cubic barium fluoride (uniaxial strain ∥ [001]: +2.4%) was studied in GLLB-SC, where its calculated smallest direct gap equals 12.68 eV. Measurements on unstrained BaF2 (fluorite, Fm-3m) find a smallest direct gap of 11.0 eV (single crystal, Γ15-Γ1 interband transition, above exciton peak, reflection spectra).

Within HSE06@PBE, antifluorite Li2S in Fm-3m (at 5 GPa) is found to have a calculated smallest direct gap of 5.985 eV.

Within WC, wurtzite boron phosphide ((11-20) biaxial strain, ε_∥ = -3.6%, ε_⊥ = 0) is found to have a calculated smallest direct gap of 2.295 eV. In experiments on BP (F-43m), the smallest direct gap is 4.25 eV (film, photo- and electroreflectance).

ScAl2N3 in P3m1 (on the lattice of GaAl2N3) was studied in GGA-PBEsol, where its calculated smallest direct gap equals 2.999 eV.

Within HSE06@PBE, magnesium oxide (MgO) in Fm-3m is found to have a calculated smallest direct gap of 6.509 eV. When it is measured, the band gap is 7.8 eV (magnesia).

Within LDA, NaInSe2 in R-3m is found to have a calculated smallest direct gap of 1.238 eV.

half-Heusler ScAuSn in F-43m was studied in HSE, where its calculated smallest direct gap equals 1.744 eV.

Within PBE0, antifluorite lithium selenide in Fm-3m ((111) biaxial strain, ε = -2%) is found to have a calculated smallest direct gap of 5.237 eV.

GaB2N2P in I-4m2 ((001) biaxial strain, ε = +1.2%) was studied in HSE03, where its calculated smallest direct gap equals 1.677 eV.

Within GGA-PBEsol, HAlO2 in Pmn21 (-1.5% biaxial strain in the (001) plane) is found to have a calculated smallest direct gap of 6.413 eV.

Within r²SCAN, MgPb2S2Se in I4/mmm is found to have a calculated smallest direct gap of 1.581 eV.

Within LDA, cubic indium phosphide in F-43m (at 4 GPa) is found to have a calculated smallest direct gap of 0.857 eV. Experimentally, InP (F-43m) at ambient pressure has a band gap of 1.34 eV (298 K).

Within mBJ, scheelite-type strontium molybdate in I4_1/a is found to have a calculated smallest direct gap of 4.373 eV.

zinc-blende gallium nitride was studied in HSEsol, where its calculated smallest direct gap equals 2.995 eV. In the lab, it shows a band gap of 3.3 eV (zincblende, 0 K).

Within HSE03, cubic magnesium silicide is found to have a calculated smallest direct gap of 2.424 eV. In the lab, Mg2Si (Fm-3m) shows a smallest direct gap of 2.17 eV.

cuprite (cuprous oxide) (at 15 GPa) was studied in LDA, where its calculated smallest direct gap equals 0.776 eV. In the lab, Cu2O (Pn-3m) at ambient pressure shows a band gap of 2.17 eV (300 K, direct).

cubic boron nitride ((110) biaxial strain, ε = +1%) was studied in GGA-PBE, where its calculated smallest direct gap equals 8.548 eV. When BN (hexagonal (layered), P63/mmc) is measured, the smallest direct gap is 6.42 eV (film, 300 K, photocurrent excitation spectroscopy).

sinoite (disilicon dinitride oxide) (at 8 GPa) was studied in r²SCAN, where its calculated smallest direct gap equals 6.316 eV.

sphalerite-type cadmium telluride (at 8 GPa) was studied in HSE, where its calculated smallest direct gap equals 2.036 eV. In experiments on CdTe (zinc blende, F-43m) at ambient pressure, the band gap is 1.5 eV.

Within r2SCAN0, PbTiO3 in P4mm (+3% biaxial strain in the (001) plane) is found to have a calculated smallest direct gap of 3.957 eV.

Within HSE06@PBE, rock-salt MgS in Fm-3m (+3% uniaxial strain along [110]) is found to have a calculated smallest direct gap of 4.597 eV.

HfSiC2 in P3m1 ((0001) biaxial strain, ε = -0.8%) was studied in optB88-vdW, where its calculated smallest direct gap equals 1.202 eV.

zinc-blende beryllium selenide ((001) biaxial strain, ε = -2.25%) was studied in rSCAN, where its calculated smallest direct gap equals 5.152 eV. Measurements on unstrained BeSe (zincblende, F-43m) find a smallest direct gap of 5.5 eV (direct gap at zone centre).

Within BLYP, ScInGaN3 in P3m1 is found to have a calculated smallest direct gap of 1.136 eV.